With DFT-r2SCAN, we obtain for kyanite (Al2SiO5) (-1.5% uniaxial strain along [001]) a volume per atom of 9.1 Å^3/atom. Experimentally, unstrained Al2SiO5 (P-1) has a volume of 9.13 Å³/atom (diffraction). With DFT-PBE, we obtain for B20 RuGe [P213] a volume per atom of 14.6 Å^3/atom. Calculations on monoclinic TaNbO5 [Pm] (at 6 GPa) with DFT-r2SCAN yield a volume per atom of 13.5 Å^3/atom. With DFT-PBE, we obtain for rhombohedral MgCdSTe [R3m] (+0.5% biaxial strain in the (11-20) plane) a volume per atom of 29.6 Å^3/atom. Calculations on cubic K2TeBrF6 [Fm-3m] with DFT-PBEsol yield a volume per atom of 23.4 Å^3/atom. With DFT-PBEsol, we obtain for trigonal ZrMoN2 [P-3m1] a volume per atom of 10.8 Å^3/atom. Calculations on MnPS3 [C2/m] (+1.5% biaxial strain in the (001) plane) with rev-vdW-DF2 yield a volume per atom of 20.4 Å^3/atom. Calculations on orthorhombic WTi2VO8 [Pmmm] (-1% uniaxial strain along [100]) with DFT-PBE yield a volume per atom of 10.8 Å^3/atom. With non-SCC DFTB (tight binding), we obtain for w-BN [P63mc] (+1.6% biaxial strain in the (10-10) plane) a volume per atom of 6.6 Å^3/atom. Experimentally, unstrained BN (F-43m) has a volume of 5.91 Å³/atom (diffraction). With non-SCC DFTB (tight binding), we obtain for gamma-Si3N4 [Fd-3m] (-1.5% biaxial strain in the (001) plane) a volume per atom of 9.3 Å^3/atom. Experimentally, unstrained Si3N4 (P63/m) has a volume of 10.39 Å³/atom (150 K, diffraction). Calculations on monoclinic Cu2GeS3 [Cc] with optB88-vdW yield a volume per atom of 19.2 Å^3/atom. Calculations on body-centered cubic Sn with DFT-r2SCAN yield a volume per atom of 26.9 Å^3/atom. Experiment gives Sn (I41/amd) a volume of 27.06 Å³/atom (298 K, diffraction).